Calculated properties

Formula & Symmetry & Case & Method & Remark & Result & measured \\
\hline
δ′-niobium(III) nitride & - & - & GGA-PBEsol & - & elastic constant C13 181.8 GPa; elastic constant C33 662.5 GPa; elastic constant C44 213.6 GPa; Poisson's ratio (Hill average) 0.244; longitudinal speed of sound in a polycrystal 8.566 km/s; transverse speed of sound in a polycrystal 4.983 km/s & NbN (hexagonal epsilon-NbN, P63/mmc): Poisson's ratio = 0.272 (ceramic, 300 K, ultrasonic interferometry), longitudinal speed of sound = 8.77 km/s (ceramic, 300 K, ultrasonic interferometry), transverse speed of sound = 4.91 km/s (ceramic, 300 K, ultrasonic interferometry) \\
Mg$_{3}$Se$_{4}$Zn & R$\bar{3}$m & at 2.5 gigapascals & GGA-PBEsol & - & lowest optical phonon at the zone centre (negative if imaginary) 62.26 cm⁻¹; mean lattice thermal conductivity at 300 K 2.198 W/(m K); lattice thermal conductivity across the c axis at 300 K 2.133 W/(m K); lattice thermal conductivity along the c axis at 300 K 2.328 W/(m K); mean lattice thermal conductivity at 300 K with a single isotope of each element 2.228 W/(m K) & - \\
BaGa$_{3}$La$_{2}$ & P4/mmm & - & HSE & - & bulk modulus 43 GPa & - \\
Au$_{5}$InSb & P4/mmm & - & HSE & - & density of states within about 0.2 eV of the Fermi level 0.315 states/eV per atom & - \\
Ga5B3P8 & R3m & - & PET-MAD-S 1.6 (machine-learned potential) & - & lowest optical phonon at the zone centre (negative if imaginary) 51.30 cm⁻¹; mean lattice thermal conductivity at 300 K 34.66 W/(m K); lattice thermal conductivity across the c axis at 300 K 37.34 W/(m K); lattice thermal conductivity along the c axis at 300 K 29.31 W/(m K); mean lattice thermal conductivity at 300 K with a single isotope of each element 36.75 W/(m K) & - \\
AgInSeTe$_{2}$Zn & P1 & - & r²SCAN & - & highest zone-centre vibration of the computed cell 218.0 cm⁻¹; energy of mixing from AgZnInTe3 and AgZnInSe3 in the Cm structure 6.453 meV/atom & - \\
Y4Au3Li & P4/mmm & - & HSE12s & - & theoretical band gap 0.0 eV & - \\
Co$_{7}$Ir & Fm$\bar{3}$m & - & optB86b-vdW & - & energy of formation 0.0 eV per atom & - \\
Zr2Ir3Ga2 & R-3m & - & r²SCAN & - & energy of formation -0.8 eV per atom & - \\
As$_{2}$In$_{3}$NaTe$_{2}$ & P$\bar{4}$m2 & - & GGA-PBEsol & - & elastic constant C11 65.47 GPa; elastic constant C12 13.79 GPa; elastic constant C13 26.46 GPa; elastic constant C33 51.52 GPa; elastic constant C44 -1.99 GPa & - \\
InMgZr$_{2}$ & Fmmm & - & r²SCAN & - & lattice constant a 6.225 Å; lattice constant b 6.292 Å; lattice constant c 8.916 Å; density 6.117 g/cm³; mean distance to the nearest neighbour 3.112 Å; mean distance from Zr to its 12 nearest neighbours 3.137 Å & - \\
Hf$_{2}$N$_{4}$TiZr & P3m1 & - & WC & - & density of states within about 0.2 eV of the Fermi level 0.290 states/eV per atom & - \\
Al$_{4}$CS$_{4}$ & Cmc2$_{1}$ & - & HSE & - & density 2.316 g/cm³; mean distance to the nearest neighbour 2.100 Å; lattice constant a 6.790 Å; lattice constant b 10.09 Å; lattice constant c 10.39 Å; mean distance from S to its 3 nearest neighbours 2.296 Å & - \\
Fe$_{2}$TaZr & P4/mmm & - & EAM (force field) & without LO-TO splitting & top optical phonon 236 cm⁻¹ & - \\
AlHfTi$_{6}$ & P$\bar{6}$m2 & (0001)-plane biaxial strain: +1%, cell clamped out of plane & HSE & - & lowest optical phonon at the zone centre (negative if imaginary) -84.51 cm⁻¹ & - \\
dipotassium hexafluorozirconate (K$_{2}$ZrF$_{6}$) & P$\bar{3}$1m & - & r²SCAN & - & static permittivity 6 & - \\